Simulation summary

PbZn2S2Se (P3m1)
functional: DFT (PBE)
reciprocal of the direction-averaged inverse hole effective mass: 0.686 mₑ

ZrScInC (P-6m2), under biaxial strain of -1% in the (10-10) plane
functional: DFT (PBE)
density of states within about 0.2 eV of the Fermi energy: 0.603 states/eV per atom

TiMoS4 (P-6m2)
functional: PBE+rVV10L
computed VBM–CBM gap: 0.00 eV

As2AlB3N6 (P3m1)
functional: DFT-LDA
density of states within about 0.4 eV of the Fermi energy: 0.178 states/eV per atom

HfNb3Si3Ge (Pm), -0.5% uniaxial strain parallel to [010]
functional: DFT (PBE)
cell length a: 5.130 Å
unit cell dimension b: 3.757 Å
length of lattice vector c: 6.736 Å
crystallographic density D_x: 7.854 g/cm^3
⟨d_NN⟩: 2.544 Å
minimum distance from Ge to its nearest neighbors: 2.534 Å

Ba4Zn2AsPBi2 (Cm)
functional: HSE06@PBE
computed VBM–CBM gap: 0.87 eV

CdPSe3, sheet, biaxially strained in plane by +1%
functional: r2SCAN meta-GGA
remark: doubtful
computed direct band gap: 2.083 eV

wurtzite GaN
functional: DFT (PBE)
remark: without LO-TO splitting
highest Γ-point phonon frequency: 659 cm^-1
expt.: highest zone-centre phonon 692 cm⁻¹ (300 K, inelastic x-ray scattering)

Cs2Te (P6_3/mmc)
functional: PET-MAD-S 1.6 (machine-learned potential)
compression modulus: 15 GPa

InAs (Immm)
functional: DFT (PBEsol)
crystallographic density D_x: 6.978 g/cm^3
⟨d_NN⟩: 2.824 Å
cell length a: 3.983 Å
unit cell dimension b: 4.015 Å
length of lattice vector c: 5.648 Å
avg. NN distance at the As site (8 neighbors): 3.115 Å
expt.: InAs (cubic, F-43m): density 5.667 g/cm³ (300 K)

wurtzite GaP (P63mc)
functional: DFT (PBE)
remark: doubtful
low-frequency dielectric constant: 12.5
expt.: GaP (cubic, F-43m): static permittivity 11.1

CaAsTe3 (R-3)
functional: PBE+D3(BJ)
effective mass of electrons: 0.32 mₑ

Heusler MnRh2Sn
functional: PET-OMat-S (machine-learned potential)
isotropic shear modulus μ (Hill approximation): 33.75 GPa
polycrystalline Young's modulus (Hill): 94.87 GPa
c11: 171.7 GPa
c12: 164.4 GPa
c44: 95.85 GPa
Poisson's ratio (Voigt–Reuss–Hill average): 0.405

BaMnPd2 (P4/mmm), in the BaMnAu2 lattice
functional: DFT (PBEsol)
computed VBM–CBM gap: 0.00 eV

GeSi2 (Imma), under 3 GPa
functional: GFN1-xTB (tight binding)
remark: doubtful: the gap is so narrow that the bands may be inverted
reciprocal of the direction-averaged inverse hole effective mass: 0.215 mₑ

antiperovskite Fe3GaC
functional: PET-OMat-S (machine-learned potential)
heat of formation: -0.09 eV per atom

cubic Co3O4, under biaxial strain of -3% in the (001) plane
functional: DFT (PBE)
net magnetization: 0.00 Bohr magnetons per atom

Ta2O5 (Pbam), +3.6% shear strain between [100] and [010]
functional: DFT (PBEsol)
computed direct band gap: 2.911 eV
expt.: unstrained Ta2O5 (Amm2): band gap 4.0 eV (powder, diffuse reflectance)

C11b WSi2, -3.6% uniaxial strain parallel to [001]
functional: DFT-LDA
density of states within about 0.2 eV of the Fermi energy: 0.078 states/eV per atom
E_strained − E_unstrained: 31.86 meV/atom
uniaxial stress (+ tensile, − compressive): -22.36 GPa

InGaSbAs (R3m)
functional: RPBE
computed VBM–CBM gap: 0.00 eV

Se (P3_121), under biaxial strain of +1% in the (0001) plane
functional: DFT-LDA
E_strained − E_unstrained: 0.400 meV/atom
mean biaxial stress (tension positive): 0.423 GPa

Na2PdH2 (I4/mmm)
functional: DFT (PBEsol)
density of states within about 0.2 eV of the Fermi energy: 0.083 states/eV per atom
Drude plasma energy ħω_p averaged over directions: 2.503 eV
ħω_p,ab: 3.018 eV
Drude plasma energy ħω_p along the c axis: 0.761 eV
orientation-averaged ρλ product: 51.39 10⁻¹⁶ Ω m²
in-plane ρ_0 × λ (⊥ c): 35.36 10⁻¹⁶ Ω m²

Li3PS2Se2 (Fmm2), -4.5% uniaxial strain parallel to [001]
functional: DFT (PBEsol)
computed VBM–CBM gap: 1.59 eV

rhombohedral Sb (R-3m), under 1.5 GPa
functional: PET-OMat-S (machine-learned potential)
remark: without LO-TO splitting
highest Γ-point phonon frequency: 158 cm^-1
expt.: Sb (R-3m): highest zone-centre phonon 150 cm⁻¹ (at room temperature, by Raman spectroscopy, on crystalline antimony of 99.999% purity)